iron tetraboride [Pnnm] by r2SCAN -> lattice constant a 4.515 Å, lattice constant b 5.254 Å, lattice constant c 3.001 Å [experiment: a = 4.579, b = 5.298, c = 2.999 Å (orthorhombic Pnnm, single crystal X-ray diffraction, on the paper's own axes)]
LaTaO4 [Cmc21] by PBE -> lattice constant a 3.972 Å, lattice constant b 14.99 Å, lattice constant c 5.665 Å, density 7.557 g/cm³, mean distance to the nearest neighbour 2.040 Å, shortest distance between two atoms 1.926 Å [experiment: a = 3.948, b = 14.688, c = 5.679 Å (diffraction, on the paper's own axes)]
VGe₃ [Pm-3n], substitutional Si impurity at the Ge site, 4.17% Si by PBEsol -> lattice constant a 5.005 Å, mean distance from the doped site to its 14 nearest neighbours 2.883 Å, change in volume per atom -0.841 %
gallium arsenide [P3m1], substitutional Fe impurity at the Ga site, 1 in 18 by PBE -> lattice constant a 4.061 Å, lattice constant c 6.683 Å, mean distance from the doped site to its 4 nearest neighbours 2.421 Å, change in volume per atom -0.446 %
VCd₂AsO₇ [Cm] by LDA -> lattice constant a 6.849 Å, lattice constant b 8.948 Å, lattice constant c 4.937 Å
Mg2Cd2HgTeSe4 [C2] by r2SCAN -> lattice constant a 13.71 Å, lattice constant b 6.163 Å, lattice constant c 9.728 Å, density 5.219 g/cm³, mean distance to the nearest neighbour 2.622 Å, β of the conventional cell 134.7 °
zirconium titanate [I-4m2], substitutional In impurity at the Ti site, 1 in 5 by PBEsol -> lattice constant a 3.921 Å, lattice constant c 10.26 Å, mean distance from the doped site to its 6 nearest neighbours 2.136 Å, change in volume per atom 2.893 %
MoTiSeTe₃ [P3m1] by rev-vdW-DF2 -> lattice constant a 3.547 Å, lattice constant c 13.75 Å
stannite CZTS, substitutional Ga impurity at the Sn site, 1 in 4 by r2SCAN -> lattice constant a 5.361 Å, lattice constant c 10.84 Å, mean distance from the doped site to its 4 nearest neighbours 2.304 Å, change in volume per atom -1.652 %
AlBP2 [C2/m], Ge substituting for P (next to 1 B), 6.25% Ge by PBEsol -> lattice constant a 11.97 Å, lattice constant b 3.353 Å, lattice constant c 6.285 Å, mean distance from the doped site to its nearest neighbour 2.041 Å, change in volume per atom 0.192 %
InAlN₂ [R-3m] by LDA -> lattice constant a 3.053 Å, lattice constant c 15.16 Å, density 6.909 g/cm³, mean distance to the nearest neighbour 2.125 Å, shortest distance between two atoms 2.076 Å
Sn₂Hf₂S₃Se₅ [Cm] by r²SCAN+D3(BJ) -> lattice constant a 13.78 Å, lattice constant b 3.737 Å, lattice constant c 12.94 Å, density 6.060 g/cm³, mean distance to the nearest neighbour 2.608 Å, β of the conventional cell 116.8 °